Task: estimate the PET-OMAD-S+D3(BJ) (machine-learned potential) result for Al₂TeSe in R3m, rhombohedral.
Answer: formation energy from the elements -0.37 eV/atom

Task: estimate the WC result for Sc₂GeSiO₇ in Cm, monoclinic.
Answer: formation energy from the elements -3.04 eV/atom

Q: What does r2SCAN give for IrPdGe₂ in Pmc2₁, orthorhombic?
A: The cell volume per atom is 15.9 Å³/atom.

Q: What does PBE give for Sb₂Al₂P₃As in Amm2, orthorhombic?
A: The density of states N(E) averaged over approximately EF ± 0.2 eV is 0.374 states/eV per atom.

Task: estimate the PET-OMat-S (machine-learned potential) result for Cd₂STe in P4̄m2, tetragonal ((110)-plane biaxial strain: +1%).
Answer: total energy per atom referenced to zero strain 0.766 meV/atom and average in-plane stress (tensile positive) 0.398 GPa

Q: What does LDA (VWN) give for Pb2ZrHfO6 in P4/mmm?
A: The computed smallest direct gap is 2.272 eV.

Q: What does rVV10 give for PbZnO₂ in P2₁/m, monoclinic?
A: The D_calc is 7.344 g/cc, the average nearest-neighbour interatomic distance is 2.055 Å, the a-axis length is 5.340 Å, the b is 3.677 Å, the cell parameter along the c axis is 7.095 Å and the angle β between the conventional lattice vectors a and c is 98.57 °.

Task: estimate the PBEsol result for TaCrMoC₃ in P3m1, trigonal.
Answer: net spin moment 0.26 μB per atom

Task: estimate the r2SCAN result for cubic SrHfO3 in Pm-3m (at 4.5 GPa).
Answer: Hill shear modulus 112.8 GPa, modulus of elasticity (Hill average) 283.4 GPa, c12 86.85 GPa, c44 89.03 GPa and transverse elastic wave velocity in the polycrystal 3.839 km/s
In the lab, SrHfO3 (Pnma) at ambient pressure shows a Young's modulus of 219.8 GPa (polycrystal). In the lab, SrHfO3 (orthorhombic perovskite, Pnma) at ambient pressure shows a shear modulus of 87.9 GPa (ceramic, 298 K, 91% dense, ultrasonic pulse-echo) and a transverse speed of sound of 3531 m/s, or 3.531 km/s (ceramic, 298 K, 91% dense, ultrasonic pulse-echo).

Q: What does HSEsol give for CuBi₂InSe₅ in P3m1, trigonal (remark: doubtful: the step to a band edge, which was taken from another method's bands, may not hold here)?
A: The computed smallest direct gap is 0.521 eV.

Task: estimate the r2SCAN result for InGa₂AlO₆ in R3, rhombohedral (-0.5% [11̄00] uniaxial strain).
Answer: computed smallest direct gap 3.628 eV

Q: What does revPBE give for Al₃PAs₂ in Imm2, orthorhombic (lattice fixed to that of Ga₃PAs₂) (remark: doubtful)?
A: The electron effective mass is 0.32 m₀.